Simulation summary

Within optB86b-vdW, AuGeBi (P3m1, No. 156) is found to have a volume per atom of 24 Å^3/atom.
ordered Ba0.5Sr1.5MgAs2 (Cm, No. 8) was studied in vdW-DF, where its volume per atom equals 32 Å^3/atom.
Ti2Sn (P63/mmc, No. 194) (at 12 gigapascals) was studied in vdW-DF3-opt2, where its volume per atom equals 17 Å^3/atom. When Ti2Sn (P63/mmc) at ambient pressure is measured, the volume is 17.81 Å³/atom (diffraction).
Within DFT-r2SCAN, Zr8Co2NiPd (P422, No. 89) is found to have a volume per atom of 19 Å^3/atom.